Computed values

Within WC, C38-type manganese aluminum germanide (-2% uniaxial strain along [001]) is found to have a magnetic moment of 0.64 μB/atom. Measurements on unstrained MnAlGe (Cu2Sb type, P4/nmm) find a saturation moment per atom of 0.567 μB (spontaneous moment).
Within DFT-PBEsol, Bi3AuFe (space group P2_1/m) is found to have a magnetic moment of 0.35 μB/atom.
Ni2MoZrGe4 (space group P4mm) was studied in DFT (LDA), where its magnetic moment equals 0.00 μB/atom.
GeMoO4 (space group I4_1md) was studied in SCAN, where its magnetic moment equals 0.33 μB/atom.
VCa5O6 (space group C2/m) (+2% uniaxial strain along [010]) was studied in MVS (remark: not the ground state), where its magnetic moment equals 0.25 μB/atom.
Within DFT (r2SCAN), Rb2VI3F (space group Immm) (on the lattice of K2VI3F) is found to have a magnetic moment of 0.43 μB/atom.
MnCoNiSn (space group F-43m) (on the lattice of MnCoNiAl) was studied in LDA+SOC, where its magnetic moment equals 1.01 μB/atom. When unstrained MnCoNiSn (F-43m) is measured, the saturation moment per atom is 1.2 μB (5 K, magnetisation isotherm to 50 kOe).
FeW5 (space group P4/mmm) was studied in TM, where its magnetic moment equals 0.37 μB/atom.